{"compound": "Rb3IrO4", "space_group": "I4/mmm", "system": "Pt substituting for Ir, 1 in 4", "method": "r2SCAN", "remark": "doubtful: the cells may be in different spin or electronic states, so their differences needn't come from the stated change", "total magnetic moment per cell [μB]": 3}
{"compound": "CdZn3S4 (cadmium zinc sulfide)", "space_group": "P-4m2, No. 115", "system": "In atom occupying a Zn lattice site (site 1 of 2), site fraction 1/12", "method": "r2SCAN", "calculated largest spacing between adjacent energy levels near the Fermi level [eV]": 1.878, "calculated energy gap between occupied and unoccupied states [eV]": 0.000, "experimental value": "Cd0.25Zn0.75S (alloy, P63mc): band gap 3.2 eV (film, optical absorption)"}
{"compound": "Cd2Zn3S2Se3(100) surface", "space_group": "Imm2, No. 44", "system": "4.0 Å slab", "method": "HSE06", "calculated lowest direct bandgap [eV]": 3.006}
{"compound": "SrAg2Te2 (strontium silver telluride)", "space_group": "I4/mmm, No. 139", "method": "PBEsol", "atomic volume [Å³/atom]": 26.5}
{"compound": "BaCaBiBr (barium calcium bismuth bromide)", "space_group": "R-3m, No. 166", "system": "neutral antisite Ca on the Bi sublattice, 32-atom simulation cell", "method": "PBEsol", "total magnetic moment per cell [μB]": 1, "largest single-site spin moment (m_max) [μB]": 0.162}
{"compound": "Y2Ni6B (yttrium nickel boride)", "space_group": "Fm-3m, No. 225", "system": "(111) slab, 17.8 Å slab", "method": "WC", "remark": "doubtful: it includes the strain energy of another functional's geometry", "surface energy γ [J/m2]": 1.45}
{"compound": "SnSi5CGe5", "space_group": "Pmm2, No. 25", "system": "neutral antisite Si on the Sn sublattice, 48-atom simulation cell", "method": "HSEsol", "density of states within about 0.4 eV of the Fermi energy [states/eV per atom]": 0.051}
{"compound": "Fe3Ga2 intermetallic", "space_group": "R-3m, No. 166", "system": "(10-11) slab, 13.5 Å slab", "method": "HSE12", "remark": "doubtful", "electron work function [eV]": 4.19}
{"compound": "Mn6Fe6CoNi2 intermetallic", "space_group": "Cm, No. 8", "method": "MACE-MPA-0 (machine-learned potential)", "bulk modulus B [GPa]": 128}
{"compound": "Y4Sc2O9", "space_group": "C2/m", "system": "neutral Sc vacancy, 30-atom cell", "method": "HSE06", "average outward displacement of the defect's nearest neighbors [Å]": -0.249, "maximum host-atom displacement [Å]": 0.876}
{"compound": "InSeS", "space_group": "P21/c", "system": "neutral Se vacancy, 24-atom cell, from the pure elements", "method": "r2SCAN+D3(BJ)-ATM", "formation energy [eV]": 1.09}
{"compound": "double perovskite La2ZnIrO6(010) surface", "system": "5.7 Å slab", "method": "HSE06", "calculated energy gap [eV]": 1.72}
{"compound": "Rb2LiAsO4", "space_group": "P2_1, No. 4", "system": "Cs atom occupying a Rb lattice site (7-fold site), site fraction 1/8", "method": "HSE06", "calculated largest spacing between adjacent energy levels near the Fermi level [eV]": 5.614, "calculated energy gap between occupied and unoccupied states [eV]": 5.614}
{"compound": "V3Mn intermetallic", "space_group": "Fm-3m, No. 225", "system": "(110) slab, 4.1 Å slab", "method": "PBEsol", "surface energy γ [J/m2]": 2.95}
{"compound": "Pd3CuIn2 intermetallic", "space_group": "P4/mmm, No. 123", "system": "(110) slab, 9.2 Å slab", "method": "r2SCAN", "surface energy γ [J/m2]": 0.97}
{"compound": "WTi7Si5Ge3", "space_group": "Pm, No. 6", "system": "neutral vacant Ti site (site 6 of 7), 32-atom simulation cell", "method": "HSE03", "density of states within about 0.4 eV of the Fermi energy [states/eV per atom]": 0.474}